Computed values

Ba3Sr2CdO6 in C2 | HSE06 | average nearest-neighbor distance at the 6-coordinate Cd site 2.628 Å
C6H4S4 in P2_1/c, #14, external pressure of 6 GPa | r²SCAN+D3(BJ) | V/N 10.9 A^3/atom; vs measured: C6H4S4 (P21/c) at ambient pressure: volume = 13.96 Å³/atom (150 K, diffraction)
Ni1 Sc1 W1 in Imma, #74 | MACE-MPA-0 (machine-learned potential) | bulk modulus B 150 GPa
Ge1 Ni2 in P4/nmm, #129 | r2SCAN | calculated band gap 0.00 eV
Se2 Ti1 in Pa-3, #205 | GFN1-xTB (tight binding) | Debye temperature ΘD from the average sound velocity 318.4 K; vs measured: Se2 Ti1 (hexagonal layered, charge density wave state, P-3m1): Debye temperature = 244 K (ceramic, calorimetric, low-temperature heat capacity fit)
Al1 Au6 In1 in P4/mmm, #123 | r²SCAN+SOC | ΔEf -0.15 eV per atom
Al4 As3 Ga1 N2 in I-4m2, #119 | PBEsol | CBM effective mass 0.15 m_0
Heusler Co2FeSi, +3% [111] uniaxial strain | r2SCAN | density of states within about 0.2 eV of the Fermi energy 0.145 states/eV per atom | spin polarization around the Fermi energy 87.71 % | highest spin magnetic moment among all atomic sites 3.192 Bohr magnetons; vs measured: unstrained Co2FeSi (L2_1 full Heusler, Fm-3m): ordered moment = 2.6 μB (for Fe, 300 K, XMCD at L2)
BaAl2TiO6 in R-3, on the lattice of BaAl2HfO6 | PBEsol | median photon energy of the optical transitions 7.482 eV
Nb1 Ru3 Ti2 in Amm2, #38 | r2SCAN | density of states within about 0.2 eV of the Fermi energy 0.835 states/eV per atom
Ag2 Au3 Zn1 in Cmmm, #65, -1.5% [100] uniaxial strain | r2SCAN (remark: doubtful) | b 12.47 Å | c-axis length 7.979 Å
N in Pa-3, #205 | LDA | V/N 17.6 A^3/atom
RuWMoO8 in Cm | mTASK | density of states within about 0.4 eV of the Fermi energy 0.191 states/eV per atom
Ca4Hf3TiO11 in Pm | PBEsol+DMFT | largest screened d-shell local moment in the paramagnetic phase 0.973 Bohr magnetons | largest instantaneous d-electron local moment 1.492 Bohr magnetons
C3 Si1 Ta3 Zr1 in R3m, #160 | r2SCAN | density of states within about 0.2 eV of the Fermi energy 0.473 states/eV per atom
HfN in P63/mmc | WC | calculated band gap 0.00 eV; vs measured: HfN (Fm-3m): band gap = 0 eV (a metal, no gap)